Computed values

crystal	space group	lab value	theory	remark	atomic volume [Å3/atom]
Pd9AlIn2	Immm	-	PET-MAD-S 1.6 (machine-learned potential)	-	15.5
YPd5Sn	P4/mmm	-	DFT-HSE06	-	18.0
LuInV2O8	I-4m2, tetragonal	-	DFT-HSE06	-	12.5
CaMgAu2Al	F222	-	PET-OMat-S (machine-learned potential)	-	21.7
BaSr3Cl4F4	I4mm	-	DFT-r2SCAN	-	22.8
BaSr2CaTe4	Cmmm, orthorhombic	-	SevenNet-0 (machine-learned potential)	-	38.3
half-Heusler MgCuSb	-	volume 19.55 Å³/atom (diffraction)	BEEF-vdW	-	20.7
NaGaSe2	R-3m, rhombohedral	-	DFT-r2SCAN	doubtful	21.5
Cd2HgSe2S	Cm, monoclinic	-	Stillinger-Weber (force field)	-	26.8
SiGeC2	P-4m2, tetragonal	-	SCAN+rVV10	-	11.0
Ta2W3Ti2	R-3m, rhombohedral	-	DFT-r2SCAN	-	16.5
NaMgP	P4/nmm, tetragonal	-	PET-OMat-S (machine-learned potential)	-	21.6
Mg6NiPtPd4	I4/mmm, tetragonal	-	MACE-MPA-0 (machine-learned potential)	doubtful: it relaxed to a cell whose proportions differ from the given one's by over 8%	15.7
Pd2AuIn3	P-3m1, trigonal	-	r²SCAN+rVV10	-	18.0
InTaF6	R-3m, rhombohedral	-	SevenNet-l3i5 (machine-learned potential)	-	18.2
Li3As	P63/mmc, hexagonal	volume 16.27 Å³/atom (diffraction)	DFT-r2SCAN	-	16.1